Formula; Symmetry; Case; experimental value; Method; Result
Hf2Ga2Al; Fdd2; neutral N interstitial, 30-atom cell, from the pure elements; -; SevenNet-l3i5 (machine-learned potential); ΔEf -1.60 eV
MnN; I4/mmm, no. 139; -; MnN (theta-MnN, tetragonally distorted NaCl type, I4/mmm): ordered moment 3.3 μB (for Mn, 300 K, neutron powder diffraction); MS-B86bl; "electronic DOS in a window of about ±0.4 eV centered on the Fermi energy 0.342 states/eV per atom; maximum spin magnetic moment on a single atom 3.263 μ_B"